Formula, Symmetry, System, Theory, Cell volume per atom [Å³ per atom], experiment
YSc6InN8, C2/m, -, PET-MAD-S 1.6 (machine-learned potential), 12, -
Mn4InAlC2, P-6m2, -, GGA-PBE, 12, -
HfZrN, Cmmm, -, GGA-PBEsol, 15, -
Li2PbSi, P6_3/mmc, -, GGA-PBEsol, 22, -
Y3LiAg2Mg3, Amm2, -, r²SCAN, 24, -
HfSnTe4, P4/mmm, at a pressure of 1 GPa, MACE-MPA-0 (machine-learned potential), 31, -
VCoSi, F-43m, -, rSCAN, 13, "VCoSi (Pnma): volume 12.23 Å³/atom (293 K, diffraction)"
ZrTe2 (zirconium(IV) telluride), Cmc2_1, -, DFT-LDA, 29, -
NbMo3, Cmmm, +1% axial strain in the [010] direction, PET-OMat-S (machine-learned potential), 16, -
PtCuAl4, I422, -, MACE-MPA-0 (machine-learned potential), 16, -
Ti, Fm-3m, -, GGA-PBE, 17, Ti (P63/mmc): volume 17.66 Å³/atom (diffraction)
ordered AlAs0.5P0.5, P3m1, -, GGA-PBE, 22, -